Calculated properties

crystal, space group, case, observed, method, result
ScInTe3, Cmc21, -, -, rVV10, calculated smallest direct gap 0.406 eV
chalcopyrite ZnGeAs2, -, "-3% uniaxial strain along [100], other dimensions held", "unstrained ZnGeAs2 (chalcopyrite, I-42d): band gap 1.15 eV (at Γ)", HSE06 hybrid DFT, "calculated smallest direct gap 1.136 eV; energy relative to the unstrained cell 7.142 meV/atom; uniaxial stress, positive in tension -3.391 GPa"
Ga5PAsSb3, "Imm2, No. 44", on the lattice of Al5PAsSb3, -, HSE06 hybrid DFT, calculated smallest direct gap 0.816 eV
ZrSn3S3Se5, "P3m1, No. 156", -, -, rSCAN, calculated smallest direct gap 1.234 eV
GaAl3P2As2, "Amm2, No. 38", at 4 GPa, -, r2SCAN meta-GGA, calculated smallest direct gap 1.737 eV
AgPF6, "Fm-3m, No. 225", -, -, HSE06 hybrid DFT, calculated smallest direct gap 5.276 eV
CsGaSe2, C2, -, -, DD-PBE0, calculated smallest direct gap 4.346 eV
Ti2Ru3P2, "R3m, No. 160", -, -, r2SCAN0+SOC, calculated smallest direct gap 2.271 eV
ScZn3GaS6, "R3m, No. 160", -, -, PBE0, calculated smallest direct gap 1.325 eV
Sb2S2Se, R-3m, -, "Sb2S2Se (alloy, Pnma): band gap 1.42 eV (film, optical transmission)", rev-vdW-DF2, calculated smallest direct gap 0.156 eV
Cd3ZnSTe3, R3m, +3% biaxial strain in the (11-20) plane, -, HSE06 hybrid DFT, "calculated smallest direct gap 0.863 eV; energy relative to the unstrained cell 13.62 meV/atom; mean in-plane stress, positive in tension 2.291 GPa"
ZnAl2SeTe3, "P1, No. 1", -0.75% uniaxial strain along [001], -, vdW-DF-C09, calculated smallest direct gap 1.738 eV
GeSiO3, R-3, -, -, HSE06 hybrid DFT, calculated smallest direct gap 5.239 eV
LaMoN3, "Pmc21, No. 26", -1.6% uniaxial strain along [010], -, r2SCAN meta-GGA, calculated smallest direct gap 1.574 eV
ZrO2, "Pca21, No. 29", +1% biaxial strain in the (010) plane, "unstrained ZrO2 (monoclinic, P21/c): smallest direct gap 5.3 eV (electron energy loss spectroscopy)", DSH, calculated smallest direct gap 6.584 eV
CdP2, "Pna21, No. 33", -, "CdP2 (P43212): band gap 2.02 eV (single crystal, 293 K)", r2SCANh, calculated smallest direct gap 2.458 eV
NbVO5, "Ama2, No. 40", "+3.6% biaxial strain in the (001) plane, other dimensions held", -, r2SCAN meta-GGA, calculated smallest direct gap 2.333 eV
BeCd4S5, I-4, at 0.5 GPa, -, r2SCAN meta-GGA, calculated smallest direct gap 2.060 eV
Cs2Sn2Cl5I, "Amm2, No. 38", +1% biaxial strain in the (001) plane, -, revTPSS, calculated smallest direct gap 1.548 eV
beta-Li3Sb, -, +3% biaxial strain in the (001) plane, "Li3Sb (Fm-3m): smallest direct gap 3.1 eV (film, optical)", DFT (PBEsol), calculated smallest direct gap 2.223 eV
KPbIrH6, F-43m, -, -, HSE06 hybrid DFT, calculated smallest direct gap 3.131 eV
Sc2AlN3, "I4/mmm, No. 139", +1% biaxial strain in the (001) plane, -, optB86b-vdW, calculated smallest direct gap 0.411 eV
Rb2PdF6, "P-3m1, No. 164", on the lattice of K2PdF6, -, HLE16, calculated smallest direct gap 2.124 eV
Ru4GeSi3, "R3, No. 146", -, -, TASK, calculated smallest direct gap 0.388 eV